* Cu$_3$Ga$_2$AlO$_6$ in C2/m: DFT-PBE (remark: doubtful) hole effective mass (harmonic mean over directions) 2.318 m_e
* Cu$_2$InAlO$_4$ in P$\bar{3}$m1: DFT-PBE incompressibility 138 GPa
* ScAl2N3 in P63mc, +2.25% shear strain between [1-100] and [11-20]: HSEsol theoretical band gap 4.48 eV
* delta-AuSn: DFT-PBEsol average DOS within approximately ±0.2 eV of the Fermi level 0.317 states/eV per atom, mean Fermi velocity ⟨v$_F$⟩ 11.41 10⁵ m/s, direction-averaged ω$_p$ 7.373 eV, intraband plasma energy for polarisation parallel to the basal plane 7.592 eV, c-axis Drude plasma frequency 6.913 eV, product of resistivity and electron mean free path, averaged over directions 10.90 10⁻¹⁶ Ω m²
* Sc$_3$InN$_4$ in C2/m, C2/m-ordered, unlike-pair fraction 42%: DFT-PBEsol relative energy vs. the C2/m ordering with 46% heteroatomic pairs 6.535 meV/atom
* Sn$_3$S$_2$Se$_4$ in R3, 1 GPa: PET-MAD-S 1.6+D3(BJ) (machine-learned potential) V/N 24.3 Å3/atom
* BC8 Ge: DFT-r2SCAN average DOS within approximately ±0.2 eV of the Fermi level 0.126 states/eV per atom
* ScInN$_2$ in C2/m, biaxially strained by -2.25% in the (001) plane: DFT-PBE theoretical lowest direct bandgap 1.611 eV
* Ga$_4$TeSe$_2$S in P3m1, biaxially strained by -1.5% in the (0001) plane: PBE+D2 theoretical lowest direct bandgap 0.560 eV
* LaSbTe in P4/nmm, biaxially strained by +1.6% in the (110) plane: PET-OMat-S (machine-learned potential) total energy per atom referenced to zero strain 5.422 meV/atom, avg. in-plane stress (+ = tension) 1.666 GPa
* CeNO$_4$ in Cmcm, uniaxial strain ∥ [100]: +3%: DFT-PBE theoretical band gap 0.00 eV
* HgAlGaSe$_4$ in I$\bar{4}$: DFT-r2SCAN V/N 26.1 Å3/atom
* KFeS$_2$ in C2/c: DFT-PBEsol theoretical density 2.896 g/cm^3, mean distance to the closest neighbouring atom 2.436 Å, unit cell dimension a 6.870 Å, unit-cell parameter b 11.10 Å, lattice parameter c 5.168 Å, β (conventional cell) 112.2 deg; vs experiment: density 2.66 g/cm³ (X-ray density, X-ray diffraction), a = 7.092, b = 11.348, c = 5.398 Å (powder X-ray diffraction, on the paper's own axes)
* TiW$_2$NbS$_8$ in P3m1: PBE+D3(BJ) theoretical band gap 0.00 eV
* MgC$_2$ in C2/c: DFT-r2SCAN V/N 12.2 Å3/atom
* In$_2$GaAl$_3$N$_6$ in P3m1, 5 GPa: PET-MAD-S 1.6 (machine-learned potential) V/N 11.9 Å3/atom